| Crystal | Space group | System | Method | Result | measured |
|---|---|---|---|---|---|
| MgV2O6 | C2/m | -2.4% biaxial strain in the (010) plane, other dimensions held | hybrid DFT (HSE06) | theoretical smallest direct gap 4.449 eV | - |
| K2LiScI2Br4 | I4/m, No. 87 | -0.75% biaxial strain in the (110) plane | DD-r²SCANH | theoretical smallest direct gap 5.424 eV | - |
| Ag2SnGeBr6 | R3 | -4.5% uniaxial strain along [0001], other dimensions held | r²SCAN+SOC | theoretical smallest direct gap 2.699 eV | - |
| GaS | R-3m | -0.5% uniaxial strain along [0001] | TPSSh | theoretical smallest direct gap 2.408 eV | GaS (3-layer polytype, R-3m): band gap 2.55 eV (film, room-temperature photoluminescence) |
| KHI2 | R-3m | - | DD-r²SCANH | theoretical smallest direct gap 6.423 eV | - |
| B6NP5 | P3m1, No. 156 | - | rev-vdW-DF2 | theoretical smallest direct gap 0.962 eV | - |
| stannite Cu2HgSnS4 | - | +1% uniaxial strain along [110] | hybrid DFT (HSE06) | theoretical smallest direct gap 0.700 eV | unstrained Cu2HgSnS4 (I-42m): band gap 0.83 eV (powder, UV/Vis/NIR diffuse reflectance) |
| Al2S2ClBr | Cm | +1.2% biaxial strain in the (010) plane | HSE06+D3 | theoretical smallest direct gap 4.462 eV; energy relative to the unstrained cell 0.286 meV/atom; mean in-plane stress, positive in tension 0.195 GPa | - |
| BeZn2CdSe4 | P-42m, No. 111 | - | GW (G₀W₀@r²SCAN) | theoretical smallest direct gap 2.738 eV | - |
| rhombohedral aluminum carbide | - | -3% biaxial strain in the (10-10) plane, other dimensions held | DD-r²SCANH | theoretical smallest direct gap 3.037 eV | - |
| Cs2BiOF5 | I4mm | on the lattice of Cs2SbOF5 | HSEsol | theoretical smallest direct gap 3.573 eV | - |
| orthorhombic yttrium indium oxide | - | - | r²SCAN+D3(BJ)-ATM | theoretical smallest direct gap 3.474 eV | - |
| Cd5ZnSTe5 | P3m1, No. 156 | - | GLLB-SC | theoretical smallest direct gap 0.910 eV | - |
| MgCd2HgS4 | I-42m | - | hybrid DFT (HSE06) | theoretical smallest direct gap 2.201 eV | - |
| ScSbS3 | R3c, No. 161 | - | r²SCAN+D3(BJ)-ATM | theoretical smallest direct gap 1.778 eV | - |
| TeP2O6F2 | P-3, No. 147 | +0.5% biaxial strain in the (0001) plane | HSE06+D3 | theoretical smallest direct gap 5.093 eV; energy relative to the unstrained cell -0.015 meV/atom; mean in-plane stress, positive in tension 0.260 GPa | - |
| YSc5WO12 | P1, No. 1 | -1% biaxial strain in the (001) plane | DFT (LDA) | theoretical smallest direct gap 3.256 eV | - |
| magnesium orthogermanate | Cmc21, No. 36 | on the lattice of Mg2SiO4 | DD-PBE0+SOC | theoretical smallest direct gap 7.402 eV | Mg2GeO4 (spinel, Fd-3m): optical gap 5.1 eV (film, spectroscopic ellipsometry) |
| AuGaTe2 | I-42d, No. 122 | - | hybrid DFT (HSE06) | theoretical smallest direct gap 0.263 eV | - |
| AgCu2PS4 | Pmn21, No. 31 | - | vdW-DF-cx | theoretical smallest direct gap 1.315 eV | - |
| GeSnS2Se2 | Cm, No. 8 | - | HSE06+D3(BJ) | theoretical smallest direct gap 1.368 eV; hole mass (harmonic mean over directions) 0.490 m_e | - |
| BaLi2Te2 | I4/mmm, No. 139 | - | r²SCANh | theoretical smallest direct gap 2.168 eV | - |
| MgCd4Te2Se3 | P1, No. 1 | - | hybrid DFT (HSE06) | theoretical smallest direct gap 1.830 eV; hole mass (harmonic mean over directions) 0.330 m_e | - |
| Cu2SiS2Te | Imm2, No. 44 | at 16 GPa | hybrid DFT (HSE06) | theoretical smallest direct gap 1.917 eV | - |